r2SCAN+SOC predicts that monoclinic Sr2ZnAl3 (Cm, No. 8) has a density of states within about 0.4 eV of the Fermi level of 0.412 states/eV per atom.
HSE06 predicts that the (101) surface of Sr4SnP (P4/mmm) (8.7 Å film) has a work function of 1.9 eV.
optB88-vdW gives the neutral copper interstitial in tetragonal BaAlGeF (P4/nmm, No. 129) (supercell of 32 atoms) (remark: doubtful) a net spin moment of the cell of 0.006 μB and a largest spin moment on one atom of 0.001 μB.
r2SCAN gives Lu substituting for La (site 1 of 4) in H-type La2Si2O7 (P-1) (1 in 8) a calculated widest gap near the Fermi level of 5.184 eV and a calculated gap between filled and empty levels of 5.184 eV.
r2SCAN gives antimony at the arsenic position (site 4 of 6) in monoclinic BaAs2 (Pc, No. 7) (site fraction 1/24) a substitution energy of 0.2 eV.
vdW-DF-C09 gives the (100) surface of V7Cr (I4/mmm) (6.2 Å film) a calculated band gap of 0.0 eV.
In the lab, Fe3Al2Si3 (P-1) shows a band gap of 0.18 eV (polycrystal, Arrhenius plot of resistivity). HSE06 predicts that triclinic Fe3Al2Si3 (P-1, No. 2) has a calculated widest gap near the Fermi level of 0.997 eV and a calculated gap between filled and empty levels of 0.997 eV.
r2SCAN predicts that P substituting for O (3-fold site) in CaCuO2 (Cmcm) (1 in 16) has a density of states within about 0.4 eV of the Fermi level of 0.237 states/eV per atom.
r2SCAN gives phosphorus at the sulfur position in hexagonal Cd3SSeTe (P6_3mc, No. 186) (site fraction 1/6) a lattice constant a of 4.348 Å, a lattice constant c of 21.72 Å, a mean distance from the doped site to its 4 nearest neighbours of 2.510 Å and a change in volume per atom of -0.185 %.
LDA predicts that a neutral vacancy on the vanadium sublattice in hexagonal ScV2B6 (P6/mmm, No. 191) (vs. pure elements, 27 atoms/cell) (remark: doubtful: it includes the strain energy of another functional's geometry) has a formation energy of 4.2 eV.
r2SCAN predicts that the neutral hydrogen interstitial in orthorhombic Nb5B2As (Fmmm, No. 69) (supercell of 32 atoms) has a largest shift of a host atom of 0.023 Å.
HISS+SOC predicts that tetragonal ZrTiZnGa (I-4m2, No. 119) has a density of states within about 0.2 eV of the Fermi level of 0.469 states/eV per atom and a mean Fermi velocity of 4.103 10⁵ m/s.